Computed values

Formula	Symmetry	System	Theory	Remark	Result	measured
In$_2$Ga$_4$AlP$_7$	Imm2, orthorhombic	-	r²SCAN	-	lowest zone-center optical phonon frequency (negative if imaginary) 53.36 1/cm; direction-averaged optical dielectric constant 9.175; mean long-wavelength refractive index 3.029	-
Zn2Cu	P4/nmm	-3.6% biaxial strain in the (001) plane	r²SCAN	doubtful	strain-induced change in total energy 1.715 meV/atom	-
NbFe$_2$	I4/mmm, tetragonal	-	GGA-PBEsol	without LO-TO splitting	highest phonon wavenumber at q = 0 (without LO–TO splitting) 262 1/cm	-
Y$_2$Ir$_2$Cu	Immm, orthorhombic	-4.5% uniaxial strain along [010], other dimensions held	MACE-MPA-0 (machine-learned potential)	-	strain-induced change in total energy 24.09 meV/atom; uniaxial stress σ (positive in tension) -9.476 GPa	-
SrIrZn$_2$	R3m, rhombohedral	-3% biaxial strain in the (0001) plane	SCAN	-	N(E) within ~0.2 eV of E$_F$ 0.452 states/eV per atom; mean magnitude of the group velocity on the Fermi surface 4.160 10⁵ m/s	-
Cu$_2$IrZn	P4/mmm, tetragonal	-	LDA	doubtful: it includes the strain energy of another functional's geometry	formation energy per atom -0.08 eV per atom	-
Y$_2$ZnIn	Fm-3m, cubic	-	r²SCAN+SOC	-	volume per atom 24.7 A^3/atom	-
BaMnGe	P4/nmm, tetragonal	at 2 GPa	GGA-PBEsol	-	N(E) within ~0.2 eV of E$_F$ 0.929 states/eV per atom; spin polarisation of the electronic states near the Fermi level -35.13 %; maximum atom-resolved spin moment 2.311 Bohr magnetons	BaMnGe (P4/nmm) at ambient pressure: ordered moment 3.7 μB (for Mn, by neutron diffraction)
CaNiCu2	R3m	-	r²SCAN	without LO-TO splitting	highest phonon wavenumber at q = 0 (without LO–TO splitting) 268 1/cm	-
CaPdCuZn	R3m, rhombohedral	-	HSE	-	calculated band gap 0.00 eV	-
Heusler MgPd$_2$In	-	-	HISS	-	N(E) within ~0.2 eV of E$_F$ 0.293 states/eV per atom; mean magnitude of the group velocity on the Fermi surface 12.30 10⁵ m/s	-
AuNiIn	F-43m, cubic	on the lattice of AuAgIn	BEEF-vdW	without LO-TO splitting	highest phonon wavenumber at q = 0 (without LO–TO splitting) 102 1/cm	-
ordered Cs$_{0.2}$K$_{0.6}$Rb$_{0.2}$F	Cm, monoclinic	-	HSE	doubtful: it includes the strain energy of another functional's geometry	mixing energy relative to CsRb$_4$F$_5$ and CsK$_4$F$_5$ in the C2/m structure 2.252 meV/atom	-
TaMo$_2$Pt	Ama2, orthorhombic	-	GGA-PBEsol	-	N(E) within ~0.2 eV of E$_F$ 1.076 states/eV per atom; G$_H$ 103.6 GPa; Young's modulus E in the Hill approximation 275.4 GPa; VRH Poisson's ratio 0.330; longitudinal wave speed c$_L$ in a polycrystal 5.226 km s⁻¹; aggregate shear-wave velocity V$_S$ 2.635 km s⁻¹	-
SrZn$_2$P$_2$	I4/mmm, tetragonal	-	SOGGA11	-	m$_e$* 0.26 m_0	-
Cu$_3$Sn$_4$	C2/m, monoclinic	-	r²SCAN	-	lowest zone-center optical phonon frequency (negative if imaginary) 67.27 1/cm	-